Simulation summary

At the PBE0@PBE level, a (100)-oriented surface of t-zirconium oxide (5.4 Å thick film) shows an electron affinity of 1.1 eV. When ZrO2 (phase not stated) is measured, the electron affinity is 2.5 eV.

According to LDA, a 2D sheet of Sn4PbGe3Se8 (remark: doubtful) has an energy of mixing from SnGeSe2 and SnPbSe2 as such sheets of -1.729 meV/atom.

At the PW91 level, a (11-20)-oriented surface of Fe2Ni2AsP [R-3m] (5.6 Å thick film) shows a work function of 4.1 eV.

At the rev-vdW-DF2 level, a neutral P-on-As antisite (next to 4 Al) in GaAl2PAs2 [P3m1] (24-atom cell, from the pure elements) (remark: doubtful: it includes the strain energy of another functional's geometry) shows a formation energy of -0.3 eV.

At the LDA level, Sb substituting for Sn in Si2GeSn [P-6m2] (1 in 8) shows a density of states within about 0.4 eV of the Fermi level of 0.159 states/eV per atom.

According to PBE+D3(BJ), a 2D sheet of α-stannous oxide [P4/nmm] (1 monolayer) has a cleavage energy of 0.6 J/m2.

At the LDA level, a 2D sheet of ferrous selenide [P4/nmm] (1 monolayer) (remark: doubtful) shows a density of states within about 0.2 eV of the Fermi level of 0.718 states/eV per atom.

At the vdW-DF-cx level, TaNbCTe [Imm2] (remark: doubtful: it includes the strain energy of another functional's geometry) shows a formation energy of 0.0 eV/atom.

According to HSE03, a 2D sheet of hafnium trisulphide has an electron affinity of 4.7 eV.

According to PBE, a (11-20)-oriented surface of w-boron nitride [P6_3mc] (6.4 Å thick film) has a surface energy of 2.2 J/m2.

At the PBEsol level, MgCd3Se2TeS [Pm] shows a lattice constant a of 7.011 Å, a lattice constant b of 4.303 Å, a lattice constant c of 7.448 Å, a density of 5.019 g/cm³, a mean distance to the nearest neighbour of 2.567 Å and a mean distance from Te to its 4 nearest neighbours of 2.762 Å.

At the SevenNet-0+D3(BJ) (machine-learned potential) level, a (100)-oriented surface of matlockite-type BaFI (6.9 Å thick film) shows a surface energy of 0.4 J/m2.

At the PBEsol level, a (11-20)-oriented surface of zirconium vanadium tungsten carbide (ZrVWC2) [R3m] (7.7 Å thick film) shows a surface energy of 3.1 J/m2.

According to LDA, the (010) surface of marcasite FeTe2 [Pnnm] (12.3 Å film) (remark: doubtful) has a work function of 4.9 eV.

At the PBE level, cadmium mercury zinc selenide (Cd2HgZn2Se5) [Cm] (remark: doubtful: the gap is so narrow that the bands may be inverted) shows a mean electron effective mass of 0.04 m_e.

According to PBE, MoSiC2 [P63mc] has a density of states within about 0.2 eV of the Fermi level of 0.353 states/eV per atom, a shear modulus (Hill average) of 101.3 GPa, a Young's modulus (Hill average) of 262.0 GPa, an elastic constant C11 of 362.7 GPa, an elastic constant C12 of 147.4 GPa and an elastic constant C13 of 113.3 GPa.

According to PBE, the neutral Cd vacancy (site 4 of 4) in Cd4Hg2STe5 [P3m1] (36-atom supercell) (remark: doubtful) has a net spin moment of the cell of 0.211 μB and a largest spin moment on one atom of 0.026 μB.

According to PBE, a (100)-oriented surface of calcium nickel germanide (CaNi2Ge2) [I4/mmm] (8.1 Å thick film) has a density of states within about 0.2 eV of the Fermi level of 0.578 states/eV per atom.

According to PBEsol, a Zn-for-Al substitution in Fe-Ir-Al compound FeIrAl2 [Fm-3m] (25% Zn doping) has a density of states within about 0.4 eV of the Fermi level of 0.796 states/eV per atom, a spin polarisation near the Fermi level of -61.96 %, a net spin moment of the cell of 1.737 μB and a largest spin moment on one atom of 0.871 μB.

According to PBEsol, hafnium titanium nitride (Hf3TiN4) [Pm-3m] has a density of states within about 0.4 eV of the Fermi level of 0.354 states/eV per atom.

At the PBE level, SnSi2CGe2 [P3m1] shows a formation energy of 0.4 eV/atom.

At the rSCAN level, the (110) surface of Ba2Te3 [I41md] (4.7 Å film) shows an ionization energy of 4.5 eV.

At the PBE level, a (110) surface slab of elemental iron (≈14 Å thick, Fe → Ru substitution at the outermost Fe sites) shows a work function of 5.2 eV.

According to LDA, the neutral Mg vacancy in magnesium zinc oxide (Mg3ZnO4) [Pm-3m] (32-atom supercell) (remark: doubtful: the moment doesn't fit the electron count, so bands are partly filled on this k-mesh) has a net spin moment of the cell of 1.012 μB and a largest spin moment on one atom of 0.077 μB.

At the rev-vdW-DF2 level, a 2D sheet of α-germanium(II) sulfide (number of layers: 3) shows an ionization energy of 5.1 eV. Experimentally, GeS (orthorhombic (GeS-type, Pnma)) has an ionisation energy of 5.7 eV (photoemission).

According to PBEsol, a neutral W antisite on the Pd site in W-Pt-Pd compound WPtPd [Imm2] (-1.2% biaxial strain in the (001) plane of the ordered structure, 27-atom supercell) has a density of states within about 0.4 eV of the Fermi level of 0.579 states/eV per atom.

According to PBE+D3(BJ), a neutral I-on-Se antisite in BiSeI [Pnma] (24-atom cell, from the pure elements) has a formation energy of 0.7 eV.

At the LAK level, a (010)-oriented surface of tin silicide (SnSi5) [Imm2] (5.9 Å layer with hydrogen surface passivation) shows a calculated band gap of 1.6 eV.

According to PBE, the (110) surface of zinc-blende AlP [F-43m] (9.6 Å film) (remark: doubtful: it includes the strain energy of another functional's geometry) has a surface energy of 0.9 J/m2.

According to LAK, a 2D sheet of BiSb3Se2Te4 has a calculated widest gap near the Fermi level of 0.982 eV and a calculated gap between filled and empty levels of 0.982 eV.

According to SCAN, Cd4Se3S [P-43m] (remark: doubtful: it includes the strain energy of another functional's geometry) has an energy of mixing from CdS and CdSe in the F-43m structure of 4.342 meV/atom.

According to PBEsol, a (111) surface slab of molybdenum (≈13 Å thick, Mo → Au substitution at the outermost Mo sites) has a work function of 4.4 eV.